Computed values

We ran r2SCAN on VWSi4 (P6422) and found that its magnetic moment is 0.00 μB/atom.
When HfNF (Fmmm, orthorhombic) is calculated with r2SCAN, the volume is 13.3 A^3/atom.
We ran r²SCAN+rVV10 on PbSb2F12 (P-1, triclinic) and found that its E_f is -2.56 eV per atom.
When MgAu8 (P-31m) is calculated with r2SCAN, the volume is 17.5 A^3/atom.
When a BaAcTe2(10-14) slab (R-3m, rhombohedral) is calculated with r2SCAN, the γ_surf is 0.38 J/m^2.
We ran r2SCAN on AcInSi (P-6m2, hexagonal) and found that its volume is 27.7 A^3/atom.
We ran PBEsol on Ag on 2-plane MgS on InP(110) and found that its ideal work of separation is 1.14 J/m^2.
When Cd3Zn3(BO3)4 (R3, rhombohedral) (ion: Mn2+, site: Cd) is calculated with a hybrid's calculation of manganese's light (HSE06 ΔSCF on r²SCAN+U's structure, scaled to measurement), the photon energy of Mn(II) emission is 2.00 eV.
When RbMgGaF6 (F-43m, cubic) is calculated with a learned potential, which relaxed it where DFT didn't, the volume after relaxation with a machine-learning potential only is 13.30 A^3/atom, the ΔEf (MLIP-only relaxation) is -3.286 eV per atom and the energy above hull after MLIP-only relaxation is 52 meV per atom.
In experiments on PtPb (P63/mmc), the volume is 21.49 Å³/atom (diffraction). When hexagonal PtPb is calculated with r²SCAN+rVV10, the volume is 21.9 A^3/atom.
We ran r²SCAN+rVV10 on Ca4Bi2Se (Pbam, orthorhombic) and found that its magnetic moment is 0.00 μB/atom.
When a KAuGe(0001) slab (P6_3/mmc, hexagonal) is calculated with PBE, the WF is 1.58 eV.
As measured, Ba2GeS4 (Pnma) has a volume of 26.92 Å³/atom (diffraction). We ran r²SCAN+rVV10 on Ba2GeS4 (P21/m) and found that its volume is 27.3 A^3/atom.
As measured, GaP (F-43m) has a density of 4.133 g/cm³ (single crystal). As measured, GaP (zincblende, F-43m) has a cohesive energy of 3.51 eV per atom. We ran r²SCAN+rVV10 on wurtzite GaP (P6_3mc, hexagonal) and found that its density is 4.16 g/cm^3, its energy relative to competing phases is 10 meV per atom and its crystal binding energy relative to isolated atoms is 3.79 eV per atom.
We ran r2SCAN on YTiSi (P4/nmm, tetragonal) and found that its maximum local magnetic moment is 0.70 Bohr magnetons, its magnetization is 0.09 T, its unsigned degree of spin polarisation at EF is 31 % and its energy advantage of parallel spin alignment over the best alternative arrangement is 38.3 meV per magnetic atom.
When a BaCu2Ga(10-14) slab (R-3m, rhombohedral) is calculated with r2SCAN, the γ_surf is 0.79 J/m^2.
When PdAl (P2_13, cubic) is calculated with r2SCAN, the volume is 14.4 A^3/atom.
We ran r²SCAN+rVV10 on half-Heusler LuPdBi (F-43m) and found that its magnetic moment is 0.00 μB/atom.
We ran VASP (PBEsol) on sodium-doped Cu2O with a dopant concentration of 10^20.7 cm⁻³, annealed at 600 °C after growth at 1100 °C, an anion share of 0.6 and a hydrogen partial pressure of 10^−2 bar (remark: hydrogen from H2 or its compound with the anion, whichever gives it the lower chemical potential) and found that its acceptor level above the valence band maximum is 0.145 eV.
We ran PBE on CsBaPt4 (F-43m, cubic) and found that its magnetic moment is 0.00 μB/atom.
When Pt4TlAs4P2 (Cc, monoclinic) is calculated with r2SCAN, the density is 10.88 g/cm^3, the energy relative to competing phases is 25 meV per atom, the crystal binding energy relative to isolated atoms is 4.46 eV per atom and the electronic density of states at the Fermi level N(EF) is 0.29 per eV per atom.
When interstitial H in Rb3W2Br9 (P63/m) is calculated with the study of a defect (r²SCAN+rVV10, against HSE06's band edges), the E_f(defect) at EF = (EV + EC)/2 for the most favorable chemical potentials is 1.71 eV and the E_f(H_i⁺, EF = E_VBM) is 1.10 eV.
In the lab, Mg4Nb2O9 (P-3c1) shows a formation enthalpy of -4424 kJ/mol (powder, DSC heat of reaction of MgO with Nb2O5). We ran r2SCAN on Mg4Nb2O9 (P-3c1) and found that its E_f is -3.00 eV per atom.
When CrVO5 (Cm) is calculated with r2SCAN, the magnetic moment is 0.00 μB/atom.
We ran r²SCAN+rVV10 on the (10-13) surface of CaCuP (P63/mmc) and found that its γ_surf is 1.36 J/m^2.
We ran B3LYP-D3(BJ) saddle energies with OrbMol vibrations in Eyring rates on HF with CC(F)(F)C(=O)O, 180 °C, 10000 Pa (remark: the pressure is the additive's, beside 1,000 Pa of HF) and found that its fractional contribution of the additive to the nitride etch rate is 0.99, its common logarithm of the nitride etching rate in nanometres per minute is -1.08 and its decimal logarithm of the selectivity in favour of nitride is 6.24.
When GaAs with an AlAs content of 40% and beryllium doping of 10^19.5 cm⁻³, for a growth temperature of 850 °C and an anion share of 0.7 is calculated with our DFT code (r²SCAN), the log₁₀ solid solubility (cm⁻³) is 20.41 and the supersaturation Δμ is -0.448 eV.
We ran r2SCAN on the (01-12) surface of CaNi2Al4Si3 (P-3m1) (no spin) and found that its γ_surf is 1.04 J/m^2.
We ran r2SCAN on Rh7Ga8 (R-3m, rhombohedral) and found that its magnetic moment is 0.00 μB/atom.
We ran r2SCAN on CmCrGe3 (P6_3/mmc, hexagonal) and found that its E_f is -0.36 eV per atom.
When TaOF2 (C2/m, monoclinic) is calculated with HSE06+D3, the magnetic moment is 0.00 μB/atom.
We ran r2SCAN on YVSi (P4/nmm, tetragonal) and found that its magnetic moment is 0.20 μB/atom.